L12 Ni3Pd
functional: PET-OMat-S (machine-learned potential)
remark: without LO-TO splitting
highest optical phonon frequency at Γ: 264 cm^-1

SnO, freestanding sheet
functional: DFT-LDA
remark: doubtful: the cell may not be fully relaxed; without LO-TO splitting
highest optical phonon frequency at Γ: 591 cm^-1

CdHgPCl (No. 25), +2.4% biaxial strain parallel to (010), zero out-of-plane strain
functional: PBE+D3(BJ)
remark: without LO-TO splitting
highest optical phonon frequency at Γ: 364 cm^-1

ilmenite ZnSnO3, (0001) biaxial strain, ε = +1.5%
functional: rigid-ion Morse (force field)
remark: without LO-TO splitting
highest optical phonon frequency at Γ: 740 cm^-1

CoCu3 (No. 47)
functional: MEAM (force field)
remark: without LO-TO splitting
highest optical phonon frequency at Γ: 237 cm^-1

CuPt-ordered GaAlAs2, ε_[1-100] = +3%, uniaxial
functional: PET-OMat-S (machine-learned potential)
remark: without LO-TO splitting
highest optical phonon frequency at Γ: 346 cm^-1

PbZnTe2 (No. 156)
functional: DFT-LDA
remark: without LO-TO splitting
highest optical phonon frequency at Γ: 197 cm^-1

IrTe2 (P-3m1)
functional: GGA-PBE
remark: without LO-TO splitting
highest optical phonon frequency at Γ: 166 cm^-1

Hg2STe (No. 156)
functional: PET-MAD-S 1.6+D3(BJ) (machine-learned potential)
remark: without LO-TO splitting
highest optical phonon frequency at Γ: 243 cm^-1

Ba3SrTe4 (No. 221), +2% strain along [110], no Poisson relaxation
functional: GGA-PBEsol
remark: without LO-TO splitting
highest optical phonon frequency at Γ: 111 cm^-1

NbMoIr3Co3 (No. 6)
functional: MACE-MPA-0 (machine-learned potential)
remark: without LO-TO splitting
highest optical phonon frequency at Γ: 218 cm^-1

Ga2BAs3 (Imm2), -3% biaxial strain in the (010) plane, other dimensions held
functional: GGA-PBE
remark: without LO-TO splitting
highest optical phonon frequency at Γ: 618 cm^-1

Sn3STe2 (No. 164)
functional: GGA-PBE
remark: without LO-TO splitting
highest optical phonon frequency at Γ: 170 cm^-1

Ga2SeS, freestanding sheet, under an in-plane biaxial strain of +4%
functional: CHGNet 0.3.0 (machine-learned potential)
remark: without LO-TO splitting
highest optical phonon frequency at Γ: 197 cm^-1

Co2PtAl (No. 47)
functional: EAM (force field)
remark: without LO-TO splitting
highest optical phonon frequency at Γ: 299 cm^-1

anatase TiO2 (I41/amd), +1.2% uniaxial strain along [001]
functional: GGA-PBEsol
remark: without LO-TO splitting
highest optical phonon frequency at Γ: 625 cm^-1
experiment: unstrained TiO2 (anatase, I41/amd): highest zone-centre phonon 639 cm⁻¹ (powder, Raman)

CsGeI2Br (No. 47), (001) biaxial strain, ε = -1%
functional: r2SCAN meta-GGA
remark: without LO-TO splitting
highest optical phonon frequency at Γ: 136 cm^-1

RhTe (No. 194)
functional: MACE-MPA-0 (machine-learned potential)
remark: without LO-TO splitting
highest optical phonon frequency at Γ: 156 cm^-1

hcp Ir (No. 194)
functional: PET-OMat-S (machine-learned potential)
remark: without LO-TO splitting
highest optical phonon frequency at Γ: 194 cm^-1

zinc-blende ZnSe (F-43m), +1.5% biaxial strain in the (001) plane
functional: GGA-PBE
remark: without LO-TO splitting
highest optical phonon frequency at Γ: 214 cm^-1
experiment: unstrained ZnSe (zinc blende, F-43m): highest zone-centre phonon 205 cm⁻¹ (powder, 300 K, Raman scattering)

MgCoO2 (No. 40)
functional: MACE-MPA-0 (machine-learned potential)
remark: without LO-TO splitting
highest optical phonon frequency at Γ: 548 cm^-1

ZrSiC2 (No. 156)
functional: SevenNet-0 (machine-learned potential)
remark: without LO-TO splitting
highest optical phonon frequency at Γ: 811 cm^-1

BaSrZr2O6 (R3m)
functional: MACE-MPA-0+D3(BJ) (machine-learned potential)
remark: without LO-TO splitting
highest optical phonon frequency at Γ: 799 cm^-1

CdZnO2 (No. 156), ε_[0001] = -3%, uniaxial
functional: WC
remark: without LO-TO splitting
highest optical phonon frequency at Γ: 546 cm^-1

LaNi2BO6 (R32)
functional: MACE-MPA-0 (machine-learned potential)
remark: doubtful: it relaxed to a cell whose proportions differ from the given one's by over 8%; without LO-TO splitting
highest optical phonon frequency at Γ: 1058 cm^-1

Al2AsBi (No. 156)
functional: DFT-LDA
remark: without LO-TO splitting
highest optical phonon frequency at Γ: 358 cm^-1

SnTi2O6 (C222)
functional: GGA-PBE
remark: without LO-TO splitting
highest optical phonon frequency at Γ: 937 cm^-1

PbSnP2 (R3m), +4.5% biaxial strain in the (0001) plane, other dimensions held
functional: PBE+D3(BJ)
remark: without LO-TO splitting
highest optical phonon frequency at Γ: 351 cm^-1

In3GaN2As2 (No. 115)
functional: GGA-PBEsol
remark: without LO-TO splitting
highest optical phonon frequency at Γ: 450 cm^-1

TaMoO4 (Cmmm)
functional: MACE-MPA-0 (machine-learned potential)
remark: without LO-TO splitting
highest optical phonon frequency at Γ: 777 cm^-1

rock-salt ZrN (Fm-3m), +3% uniaxial strain along [111], other dimensions held
functional: GGA-PBEsol
remark: without LO-TO splitting
highest optical phonon frequency at Γ: 473 cm^-1

Zr2P2ClBr, sheet
functional: PET-MAD-S 1.6 (machine-learned potential)
remark: without LO-TO splitting
highest optical phonon frequency at Γ: 372 cm^-1